Calculated properties

Crystal & Space group & Case & Method & Volume per atom [Å³ per atom] & observed \\
\hline
monoclinic Sc₃Y₂N₅ & C2/m & - & DFT-LDA & 12 & - \\
L10-ordered MnGa & - & at 3 GPa & r2SCAN meta-GGA & 13 & - \\
WMo3S8 & Pmm2 & - & rev-vdW-DF2 & 18 & - \\
cubic PtSi & P2₁3 & - & MACE-MPA-0 (machine-learned potential) & 15 & PtSi (Pnma): volume = 14.79 Å³/atom (diffraction) \\